Calculated properties

GW (G0W0 from PBE) run on 2H-SiC (space group P63mc), -0.75% biaxial strain in the (0001) plane finished: computed minimum direct band gap = 5.067 eV; vs measured: unstrained SiC (3C, F-43m): smallest direct gap 5.8 eV (X5v-X1c critical point transition, assigned with band calculation, reflectivity)
DFT (r2SCAN) run on YSc2In3N6 (space group No. 107) finished: conduction-band effective mass = 0.35 mₑ
HSE06@PBE run on GeSiN2O (space group No. 8), -1.5% [100] uniaxial strain finished: computed E_gap = 4.95 eV
SevenNet-0+D3(BJ) (machine-learned potential) run on t-zirconia finished: cell volume per atom = 11.5 Å³ per atom; vs measured: volume 11.16 Å³/atom (diffraction)
DFT-PBEsol run on SnSTe (space group No. 216) finished: cell volume per atom = 28.7 Å³ per atom
DFT (r2SCAN) run on RuSi2 (space group Fm-3m) finished: density of states N(E) averaged over approximately EF ± 0.2 eV = 0.692 states/eV per atom, mean magnitude of the group velocity on the Fermi surface = 6.115 10⁵ m/s
PBE+D3(BJ) run on Pt2SSe2Te (space group No. 156) finished: cell volume per atom = 20.5 Å³ per atom
PET-OMat-S (machine-learned potential) run on Zr4Nb2C3N3 (space group No. 164), +3.6% [11-20] uniaxial strain finished: cell volume per atom = 12.3 Å³ per atom
HSE06@PBE run on InNbO2S2 (space group No. 4), (001)-plane biaxial strain: -1.6% finished: computed E_gap = 2.75 eV
DFT-PBE run on scandium aluminate perovskite (space group No. 62), (001)-plane biaxial strain: +2.4% finished: cell volume per atom = 9.9 Å³ per atom; vs measured: unstrained ScAlO3 (Pnma): volume 9.30 Å³/atom (diffraction)
DFT-PBEsol run on Ge7Sn (space group No. 8) finished: ρ_calc = 5.375 g/cc, avg. NN distance rNN = 2.479 Å, lattice parameter along the a axis = 15.19 Å, b-axis lattice constant = 4.075 Å, c-axis lattice parameter = 7.067 Å, lattice angle β of the conventional cell = 117.6 degrees
PET-OMat-S (machine-learned potential) run on B2 NiGa (space group No. 221) finished: bulk modulus = 148 GPa
SevenNet-l3i5 (machine-learned potential) run on CaGa2Al2 (space group C2/m) (remark: without LO-TO splitting) finished: top zone-centre optical mode = 364 1/cm
PBEsol+D3(BJ) run on Bi8Te9 (space group No. 166) (remark: doubtful: it includes the strain energy of another functional's geometry) finished: ΔEf = -0.16 eV/atom; vs measured: formation enthalpy -286.9 kJ/mol (powder, 298 K, EMF of concentration cells)
DFT-PBE run on MgCdSiGeO6 (space group R3) (remark: doubtful: it includes the strain energy of another functional's geometry) finished: ΔEf = -1.88 eV/atom
PBE+D3(BJ) run on ZrPt2Se6 (space group P-3m1), on the lattice of TiPt2Se6 finished: density of states N(E) averaged over approximately EF ± 0.2 eV = 0.160 states/eV per atom
DFT-PBE run on LaY3Co4Si4 (space group No. 99) finished: lattice parameter along the a axis = 4.008 Å, c-axis lattice parameter = 13.57 Å
vdW-DF-cx run on 1T-titanium diselenide (space group No. 164), (0001)-plane biaxial strain: +1% finished: density of states N(E) averaged over approximately EF ± 0.2 eV = 0.275 states/eV per atom, mean magnitude of the group velocity on the Fermi surface = 3.504 10⁵ m/s, strain energy = 1.910 meV per atom, mean in-plane stress σ∥ (positive = tensile) = 1.405 GPa
DFT (LDA) run on SnSiGeO6 (space group No. 1), +2.4% (010) biaxial strain, out-of-plane dimension fixed finished: conduction-band effective mass = 0.48 mₑ
GW (G0W0 from LDA) run on cubic SrTiO3 (space group Pm-3m) finished: computed E_gap = 3.39 eV; vs measured: band gap 3.2 eV (bulk)
DFT-PBEsol run on RuW2NbO8 (space group Cmmm) finished: cell volume per atom = 11.0 Å³ per atom
AM05 run on Al4As3Sb (space group No. 156) finished: cell volume per atom = 24.5 Å³ per atom
PET-MAD-S 1.6+D3(BJ) (machine-learned potential) run on B4N3As (space group No. 187) finished: ΔEf = 0.13 eV/atom
DFT-PBEsol run on BaNiSe2 (space group No. 166) finished: net magnetization = 0.00 Bohr magnetons per atom